Calculated properties

W13Mo3 (space group Amm2, No. 38)
functional: r2SCAN
formation energy: 0.0 eV/atom

LaYSn2O7 (space group Imma)
functional: r2SCAN
shear modulus: 93 GPa
Young's modulus: 238 GPa

CuBO2 (space group I-42d, No. 122)
functional: r2SCAN+U
volume: 8 Å³/atom

Li2Al4Te7 (space group C2, No. 5)
functional: r2SCAN
volume: 31 Å³/atom

IrGe (space group Pnma, No. 62)
functional: r2SCAN, for the best-conducting or the mean polarisation
remark: above a zero of ε1 at 1.55 eV that is too damped to count
energy of the lowest plasmon for the best-conducting or the mean polarisation: 21.12 eV

Sr3LaO4 (space group Pm-3m, No. 221)
functional: PBEsol
shear modulus: 62 GPa
Young's modulus: 156 GPa

lithium thiogallate (space group I-42d, No. 122)
functional: r2SCAN+rVV10
volume: 20 Å³/atom
measured: LiGaS2 (Pna21): volume = 20.01 Å³/atom (diffraction)

Pd3CuH4 (space group Pbam)
functional: r2SCAN
bulk modulus: 84 GPa

HfTa3Ge4As4 (space group P4mm, No. 99)
functional: r2SCAN, with independent particles
film's extinction coefficient k at 365 nm: 2.77
film's refractive index n at 365 nm: 3.86

GaGe2Si4As (space group R3m, No. 160)
functional: HSE06
calculated least direct gap: 1.44 eV

Gd2TiO5 (space group Pnma, No. 62)
functional: r2SCAN
remark: without scattering by spins
lattice thermal conductivity along a at 300 K by the Boltzmann equation in r2SCAN: 5.25 W/(m K)
lattice thermal conductivity along b at 300 K by the Boltzmann equation in r2SCAN: 9.37 W/(m K)
lattice thermal conductivity along c at 300 K by the Boltzmann equation in r2SCAN: 5.51 W/(m K)
mean lattice thermal conductivity with one isotope of each element at 300 K by the Boltzmann equation in r2SCAN: 6.76 W/(m K)
lattice thermal conductivity in its best direction at 300 K by the Boltzmann equation in r2SCAN: 9.37 W/(m K)

Y2NiZn (space group Fm-3m), spin-orbit: if heavy
functional: phonons alone in r2SCAN, at 300 K
phonon-limited resistivity at 300 K: 29.98 μΩ cm
mean free path of electrons at 300 K in r2SCAN, with any correction for spin-orbit coupling: 5.2 nm

BaSiC (space group P2, No. 3)
functional: r2SCAN
volume: 26 Å³/atom

Na2N (space group Fmm2, No. 42)
functional: rev-vdW-DF2
exfoliation energy: 44.5 meV/Å²

MgAuInS3 (space group R3m, No. 160)
functional: HSEsol
remark: without LO-TO splitting
highest zone-center phonon frequency: 419 cm-1

Sc2Hf3Si3C (space group P63/mcm, No. 193)
functional: r2SCAN, with independent particles
film's extinction coefficient k at 365 nm: 2.60
film's refractive index n at 365 nm: 2.45

1T-iridium ditelluride, spin-orbit: if heavy
functional: Eliashberg theory (on r2SCAN's linear response, with PBEsol's spin-orbit correction)
coherence length without defects in r2SCAN, with any correction for spin-orbit coupling: 85 nm
spread of the superconducting gap over the Fermi surface in r2SCAN, with any correction for spin-orbit coupling: 26 %
product of λ and the phonons' mean square energy in r2SCAN, with any correction for spin-orbit coupling: 138 meV²

LaIr2B2(111) surface (space group Fddd, No. 70)
functional: r2SCAN
work function: 2.6 eV

RbHg2AlTe4 (space group P3121)
functional: r2SCAN
formation energy: -0.6 eV/atom

AlGeO3 (space group P-3, No. 147)
functional: G0W0@r2SCAN, with spin-orbit coupling where it matters, at 300 K
density-of-states mass of the holes by G0W0: 1.91 mₑ

Na2Pt3Sb (space group P63/mmc, No. 194)
functional: r2SCAN, intrinsic part, bands filled at 300 K
spin Hall conductivity in r2SCAN: 267 ħ/e S/cm
spin Hall conductivity in r2SCAN with the spin along its own flow: 299 ħ/e S/cm

Pb7Bi4Te11Se2 (space group P-1, No. 2), temperature: 300
functional: Boltzmann equation in PET-MAD, on a structure that the potential relaxed and DFT didn't
share of the lattice thermal conductivity that is tunnelling between modes at 300 K by the Boltzmann equation in a learned potential: 36.78 %
share of the heat-carrying phonons' scattering that is by four-phonon collisions at 300 K by the Boltzmann equation in a learned potential: 8.5 %
free path beyond which half of the heat is carried at 300 K by the Boltzmann equation in a learned potential: 18.6 nm
lattice thermal conductivity along a at 300 K by the Boltzmann equation in a learned potential: 0.70 W/(m K)
lattice thermal conductivity along b at 300 K by the Boltzmann equation in a learned potential: 0.66 W/(m K)
lattice thermal conductivity along c at 300 K by the Boltzmann equation in a learned potential: 0.65 W/(m K)

Tl5SrTiVS8 (space group P21212, No. 18)
functional: HSE06
calculated band gap: 2.5 eV

Ca2CdBi2 (space group Pnma, No. 62)
functional: r2SCAN+rVV10
lattice thermal conductivity in its best direction at 300 K by the Boltzmann equation in r2SCAN: 0.99 W/(m K)